We ran PBE on Cs3K9Zn2Se8 (Cm) and found that its average volume per atom is 35.6 Å3/atom. When orthorhombic ZrHfC (Pmn2_1, no. 31) is calculated with r2SCAN (remark: doubtful: it includes the strain energy of another functional's geometry), the E_f is -0.71 eV/atom. We ran PBE on the (010) surface of In2GaAs2Sb (Imm2) (6.5 Å film) and found that its VBM depth below vacuum is 4.51 eV. When the (010) surface of Ti3CrN4 (C2/m) (5.9 Å film) is calculated with optB88-vdW, the net magnetic moment μ is 0.24 μ_B/atom. When a Ba_i× center in monoclinic Ba2As2Se5 (P2_1, no. 4) (36-atom cell, from the pure elements) is calculated with PBE, the defect formation energy is -1.23 eV. When the (010) facet of orthorhombic ZrP2 (Pnma, no. 62) (7.0 Å film) is calculated with PBEsol, the surface energy per unit area is 1.65 J/m². When the (11-20) facet of rhombohedral Ba2PCl (R-3m, no. 166) (6.9 Å film) is calculated with HSE06@PBE, the VBM depth below vacuum is 3.28 eV. When an isolated sheet of tetragonal FeTe (P4/nmm, no. 129) (1 layer) is calculated with optB88-vdW, the workfunction is 4.28 eV. In experiments on FeTe (P4/nmm), the work function is 4.43 eV (film, 10 layers, (001) face, UPS). When an isolated sheet of rhombohedral Sb2Te3 (R-3m, no. 166) (3 layers) is calculated with LDA, the VBM depth below vacuum is 4.83 eV. When the (110) facet of zircon-type BNbO4 (8.9 Å film) is calculated with PBEsol (remark: doubtful: it includes the strain energy of another functional's geometry), the surface energy per unit area is 1.57 J/m². We ran PBEsol on a V_Hf× center in monoclinic ZrHfO4 (P2_1/m, no. 11) (24-atom cell, from the pure elements) and found that its defect formation energy is 16.62 eV. We ran PBE on the (001) facet of orthorhombic FeS (Pnma, no. 62) (8.4 Å film) (remark: doubtful) and found that its workfunction is 5.17 eV. When the (010) facet of monoclinic CuAgCo2 (Cm, no. 8) (7.7 Å film) is calculated with PBEsol, the mean density of states in a window of roughly ±0.2 eV centred on E_F is 0.993 states/eV per atom, the spin polarization near E_F is -65.97 % and the largest single-site spin moment (m_max) is 1.802 μ_B. When the (11-20) facet of rhombohedral Si2CGe (R3m, no. 160) (6.7 Å film) is calculated with LDA, the mean density of states in a window of roughly ±0.2 eV centred on E_F is 0.330 states/eV per atom. When 18R-ZnS is calculated with PBEsol, the cell length a is 3.787 Å and the cell parameter along the c axis is 55.76 Å. Experimentally, it has a = 3.822, c = 46.79 Å (SiC-type polytype, c = 46.79 A). When an isolated sheet of tetragonal BiLaO2I2 (P4mm, no. 99) (1 layer) is calculated with HSE06@PBE, the calculated energy gap is 2.46 eV. When a (100) film of TaW (about 8 Å thick, with Nb for the outermost Ta) is calculated with PBE, the mean density of states in a window of roughly ±0.2 eV centred on E_F is 1.065 states/eV per atom. We ran LDA on the (110) facet of cubic AlN (F-43m, no. 216) (7.8 Å film) (remark: doubtful: it includes the strain energy of another functional's geometry) and found that its surface energy per unit area is 2.63 J/m². When the (001) facet of orthorhombic YGe3 (Cmcm, no. 63) (5.8 Å film) is calculated with PBEsol, the mean density of states in a window of roughly ±0.2 eV centred on E_F is 0.563 states/eV per atom. We ran vdW-DF on the (11-20) facet of trigonal AlGaN2 (P3m1, no. 156) (6.3 Å film) (remark: doubtful: it includes the strain energy of another functional's geometry) and found that its surface energy per unit area is 2.12 J/m². We ran PBEsol on a V_Sb× center in rosiaite-type SrSb2O6 (27-atom cell, from the pure elements) (remark: doubtful: it includes the strain energy of another functional's geometry) and found that its defect formation energy is 13.66 eV. We ran LDA on the (001) facet of orthorhombic NbHf2N3 (Cmcm, no. 63) (6.7 Å film) (remark: doubtful: it includes the strain energy of another functional's geometry) and found that its surface energy per unit area is 1.97 J/m². We ran PBEsol on the (001) facet of clausthalite (PbSe) (18.3 Å film) and found that its VBM depth below vacuum is 4.44 eV. When the (11-20) facet of trigonal CdMgSSe (P3m1, no. 156) (8.3 Å film) is calculated with r2SCAN, the ⟨d_NN⟩ is 2.469 Å, the slab thickness d between the centres of the outermost atoms is 7.020 Å and the minimum distance between any two atoms is 2.372 Å. When tetragonal IrNa4O4 (I4/m, no. 87) is calculated with PBEsol, the cell length a is 7.095 Å, the cell parameter along the c axis is 4.705 Å, the mass density is 4.882 g/cm³, the ⟨d_NN⟩ is 2.083 Å and the minimum distance between any two atoms is 1.910 Å. Experimentally, it has a = 7.184, c = 4.725 Å (tetragonal, 300 K, powder XRD). We ran LDA on tetragonal WNb5Ta2C2N6 (I4mm, no. 107) and found that its mean density of states in a window of roughly ±0.4 eV centred on E_F is 0.424 states/eV per atom. When a sheet of rhombohedral Bi2Se3 (R-3m) (1 layer) is calculated with r²SCAN+D3(BJ), the hole effective mass m_h* harmonically averaged over directions is 0.682 m_0. We ran MACE-MPA-0 (machine-learned potential) on cubic ZnMgAl4O8 (F-43m, no. 216) and found that its average volume per atom is 9.7 Å3/atom. We ran WC on Al2NP (R3m) and found that its calculated HOMO-LUMO gap is 0.000 eV. We ran r2SCAN on Si5C3SnGe (Cm) (remark: doubtful: it includes the strain energy of another functional's geometry) and found that its E_f is 0.26 eV/atom. We ran r²SCAN+rVV10 on a W_Mo center in hexagonal MoTaS4 (P-6m2, no. 187) (1 in 4) and found that its ΔE_sub is 0.21 eV. When the (11-20) facet of trigonal Si3C2Sn (P3m1, no. 156) (5.3 Å film) is calculated with rev-vdW-DF2, the mean density of states in a window of roughly ±0.2 eV centred on E_F is 0.394 states/eV per atom.